With r2SCAN, we obtain for MnCo2InN (No. 123) (uniaxial strain ∥ [001]: +1.6%) a DOS within ~0.2 eV of E_F of 0.468 states/eV per atom, a spin polarisation in the vicinity of the Fermi level of -53.63 % and a largest atomic spin magnetic moment of 3.365 Bohr magnetons.
With PBEsol, we obtain for Ag4InSn2Sb (No. 139) an atomic volume of 22.8 Å3/atom.
With mTASK, we obtain for ordered Mg0.5Hg0.5S (No. 8) ((001)-plane biaxial strain: +1%) a calculated bandgap of 2.43 eV.
With PBEsol, we obtain for Sr3Ga (No. 123) a compression modulus of 19 GPa.
Calculations on Cs3PSeS2 (No. 9) with r2SCAN yield an atomic volume of 35.8 Å3/atom.
Calculations on β-acetonitrile (C2H3N) (Cmc21) with HSE06+D3 yield a length of lattice vector a of 6.005 Å, a b-axis length of 5.199 Å, a lattice constant c of 7.741 Å, a theoretical density of 1.128 g/cm^3, a mean nearest-neighbor separation of 1.112 Å and a minimum first-shell coordination distance d_min of N of 1.155 Å. In experiments on C2H3N (Cmc21), a = 6.187, b = 5.282, c = 7.887 Å (206 K, diffraction, on the paper's own axes).
Calculations on hexagonal-diamond Ge (No. 194) with GFN1-xTB (tight binding) yield an atomic volume of 24.3 Å3/atom. Experiment gives Ge (Fd-3m) a volume of 22.64 Å³/atom (298 K, diffraction).
With PBEsol, we obtain for Sr2CaAl7 (No. 115) an E_f of -0.16 eV atom⁻¹.